| Compound | Symmetry | System | Functional | Remark | Result | measured |
|---|---|---|---|---|---|---|
| Ti2SeS | Pmm2 | - | r2SCAN meta-GGA | - | average vF 2.439 10⁵ m/s | - |
| ordered In0.25Ga0.75Sb | P-43m, no. 215 | (111)-plane biaxial strain: -1.5% | DFT (PBE) | - | cell volume per atom 30.8 Å³/atom | - |
| Mg3NiRhO6 | R-3c | - | r2SCAN meta-GGA | - | magnetic moment 0.13 μ_B/atom | - |
| NiAl (nickel monoaluminide) | C2/m, no. 12 | - | PET-MAD-S 1.6 (machine-learned potential) | - | cell volume per atom 12.2 Å³/atom | NiAl (Pm-3m): volume = 11.96 Å³/atom (diffraction) |
| AgCu2In | F-43m, no. 216 | - | DFT (PBEsol) | - | frequency of the lowest Γ-point optical mode (negative values denote imaginary frequencies) 115.9 cm^-1 | - |
| Y3AlO6 | Cm, no. 8 | - | DFT-LDA | doubtful: it includes the strain energy of another functional's geometry | formation energy -3.67 eV atom⁻¹ | - |
| MgZnSSe | P3m1, no. 156 | - | DFT (PBEsol) | - | G_VRH 20.86 GPa; modulus of elasticity (Hill average) 56.17 GPa; elastic constant C11 93.44 GPa; elastic constant C12 49.46 GPa; elastic constant C13 41.34 GPa | - |
| Ag3In | P-3m1 | -1.2% biaxial strain in the (0001) plane | DFT-LDA | doubtful | average vF 11.92 10⁵ m/s | - |
| LiAgTa2O6 | R3, no. 146 | - | MACE-MPA-0 (machine-learned potential) | without LO-TO splitting | maximum zone-center phonon frequency (no LO-TO splitting) 889 cm^-1 | - |
| RuPtNi2Ge4 | Pm, no. 6 | (010)-plane biaxial strain: -0.75% | DFT-LDA | - | cell volume per atom 13.9 Å³/atom | - |
| ordered WS1.5Te0.5 | Pmn2_1, no. 31 | - | PBE+D3(BJ) | - | formation energy -0.72 eV atom⁻¹ | - |
| beta-gallium monoselenide | P6_3/mmc, no. 194 | (0001)-plane biaxial strain: -1.2% | HSE06 hybrid DFT | - | calculated band gap 1.91 eV | unstrained GaSe (P63/mmc): band gap = 2.0 eV |